Simulation summary

Calculations on the neutral nitrogen interstitial (N_i) in trigonal Al6Ga2Ru (#157) (27-atom supercell, elemental reference states) with vdW-DF-cx (remark: doubtful: it includes the strain energy of another functional's geometry) yield a ΔEf of -0.75 eV.
With DFT-HSE06, we obtain for Zn substituting for Si (site 1 of 3) in open-framework Si (Si24) (Cmcm) (1 in 60) (remark: doubtful: the moment doesn't fit the electron count, so bands are partly filled on this k-mesh) a calculated maximum gap around the Fermi energy of 0.367 eV, a calculated E_gap (HOMO-LUMO) of 0.000 eV, a total spin magnetic moment of the cell of 1.5 μ_B and a largest atomic spin magnetic moment of 0.236 μ_B. Experimentally, undoped Si (open-framework Si24, Cmcm) has a band gap of 1.3 eV (quasidirect).
Calculations on Cr substituting for Ga in rock-salt GaN (Fm-3m) (1 in 27) with DFT-HSE06 yield a calculated maximum gap around the Fermi energy of 2.122 eV, a calculated E_gap (HOMO-LUMO) of 2.122 eV, a total spin magnetic moment of the cell of 3 μ_B and a largest atomic spin magnetic moment of 2.693 μ_B. In the lab, undoped GaN (wurtzite, P63mc) shows a band gap of 3.4 eV (at Γ).
Calculations on orthorhombic Ca8Mg5Zn (#65) with MACE-MPA-0 (machine-learned potential) yield a G_Hill of 12.69 GPa, a Hill-averaged Young's modulus of 32.00 GPa, a frequency of the highest optical mode at Γ in the computed cell of 204.2 cm-1, a mixing energy relative to Ca4Mg3 and Ca4Zn3 in the I4/mmm structure of 1.259 meV atom⁻¹, a νH of 0.261 and an aggregate compressional wave velocity VP of 4.577 km/s.
Calculations on monoclinic IrNiY2 (#11) with PET-OMat-S (machine-learned potential) (remark: without LO-TO splitting) yield a top zone-centre optical mode of 187 cm-1.
With OFR2, we obtain for monoclinic AgCu3Ni2Sn2 (#12) a calculated band gap of 0.00 eV.
Calculations on the (11-20) face of rhombohedral AlHf6N (#148) (t_film = 8.3 Å) with DFT-r2SCAN yield an avg. NN distance rNN of 2.277 angstrom, a film thickness measured between the outermost atomic centers of 7.294 angstrom and a minimum distance between any two atoms of 2.066 angstrom.
With DFT-PBEsol, we obtain for the (0 1 0) face of orthorhombic BiIn2IrO8 (#65) (t_film = 6.9 Å) (remark: not the ground state) a specific surface energy of 0.46 J/m2.
Calculations on tetragonal Ag2Al2Sr (#139) with MACE-MPA-0 (machine-learned potential) yield a volume per atom of 22.4 A^3/atom.
Calculations on a (10-11)-oriented film of silica (thickness ≈ 14 Å, S substituted for the outermost O) with DFT-PBEsol yield a calculated direct band gap of 1.259 eV.
Calculations on the (1 1 0) face of tetragonal FeMn4Ta5 (#123) (t_film = 8.6 Å) with DFT-HSE06 yield a magnetic moment of 0.55 μB/atom.
With DFT-HSE06, we obtain for the (11-20) surface of SrPdTe (P-6m2) (9.2 Å film) an EA of 2.86 eV.
With DFT-PBEsol, we obtain for the (1 1 0) face of cubic CdLi2Sb (#225) (t_film = 4.7 Å) a specific surface energy of 0.51 J/m2.
Calculations on the (001) surface of ScTi3 (Cmcm) (7.0 Å film) with DFT-PBEsol yield a specific surface energy of 1.88 J/m2.
With DFT-PBEsol, we obtain for the (100) surface of MgGa2Al2 (I4/mmm) (8.2 Å film) a specific surface energy of 0.87 J/m2.
Calculations on the (11-20) face of hexagonal Mg5Zn (#187) (t_film = 9.4 Å) with DFT (LDA) (remark: doubtful: it includes the strain energy of another functional's geometry) yield a specific surface energy of 0.89 J/m2.
Calculations on tetragonal Ni5Ru4V4 (#87) with DFT-PBEsol yield a calculated band gap of 0.00 eV.
Calculations on monoclinic AsBa2Ge2P3 (#5) with PBEsol+D3(BJ) yield a mixing energy relative to BaGeP2 and BaGeAs2 in the I-42d structure of 1.315 meV atom⁻¹.
With DFT-PBEsol, we obtain for boron at the germanium position (BGe) in tetragonal Al2GeN4Zn (#121) (substitution level 1/5) a total spin magnetic moment of the cell of 1 μ_B and a largest atomic spin magnetic moment of 0.096 μ_B.
With DFT-PBEsol, we obtain for monoclinic Al7As4GaP4 (#8) a G_Hill of 43.16 GPa, a Hill-averaged Young's modulus of 109.5 GPa, a νH of 0.269 and a HV (empirical estimate) of 6.517 GPa.
With DFT-r2SCAN, we obtain for the (0 0 1) face of tetragonal Ga6Ir4Y (#121) (t_film = 13.8 Å) a specific surface energy of 1.73 J/m2.
With DFT-HSE06, we obtain for a (001)-oriented film of CaIn2Ir4Sn4 (roughly 14 angstroms thick, using the ordered phase's crystallographic axes, outermost tin atoms replaced by silicon) a calculated band gap of 0.00 eV.
Calculations on Zr substituting for Sr in SrPd4Ag (F-43m) (1 in 4) with DFT-r2SCAN yield a cell parameter a of 7.560 angstrom, an average distance from the dopant site to its 16 nearest neighbors of 3.080 angstrom and a relative variation of the volume per atom of -2.285 %.
Calculations on Ca2ZnO3 (Immm) with DFT-HSE06 yield a calculated maximum gap around the Fermi energy of 4.432 eV and a calculated E_gap (HOMO-LUMO) of 4.432 eV.
Calculations on tetragonal AgCl4Cu2Li (#82) with DFT-HSE06 yield a crystal density of 3.620 g/cm³, an avg. NN distance rNN of 2.396 angstrom, a cell parameter a of 5.628 angstrom, a unit cell dimension c of 11.12 angstrom, an average distance between Ag and its 4 nearest neighbours of 2.600 angstrom and an average distance between Cu and its 4 nearest neighbours of 2.365 angstrom.
Calculations on the neutral hydrogen interstitial (H_i) in orthorhombic dihafnium nitride (#58) (supercell size: 24 atoms) with r2SCAN+SOC yield a density of states within about 0.4 eV of the Fermi energy of 0.377 states/eV per atom.
Calculations on selenium at the oxygen position (SeO) (site 2 of 4) in orthorhombic BiIO4 (#29) (substitution level 1/16) with r2SCAN+D3(BJ) yield a cell parameter a of 5.797 angstrom, a b of 11.26 angstrom, a unit cell dimension c of 5.849 angstrom, a mean dopant–nearest-neighbour distance of 2.514 angstrom and a relative variation of the volume per atom of 7.165 %.
Calculations on a neutral La vacancy in LaAgCuGe2 (I-4m2) (25-atom cell) with DFT (LDA) yield a density of states within about 0.4 eV of the Fermi energy of 0.329 states/eV per atom.
Calculations on hafnium at the strontium position (HfSr) in orthorhombic strontium stannate (#74) (substitution level 1/8) with DFT-r2SCAN yield a calculated maximum gap around the Fermi energy of 2.106 eV and a calculated E_gap (HOMO-LUMO) of 0.000 eV. Measurements on SrSnO3 (Pnma) find an optical gap of 3.88 eV (298 K, direct allowed transition, undoped, UV-visible absorption).
With DFT-PBEsol, we obtain for B substituting for Zn (site 2 of 2) in BeZn4S5 (I-4m2) (1 in 20) a substitution energy E_sub of 3.35 eV.
Calculations on antimony at the tellurium position (SbTe) (next to 1 Cd and 3 Zn) in rhombohedral Cd2MgTe4Zn (#160) (substitution level 1/16) with r2SCAN+rVV10 (remark: doubtful) yield a total spin magnetic moment of the cell of 0.438 μ_B and a largest atomic spin magnetic moment of 0.077 μ_B.
With rev-vdW-DF2, we obtain for a 2D sheet of orthorhombic SSeW (#51) (2L) a calculated band gap of 1.27 eV. Experiment gives SSeW (P3m1) an optical gap of 1.89 eV (film, 1 layer, 4 K, reflectance contrast and photoluminescence).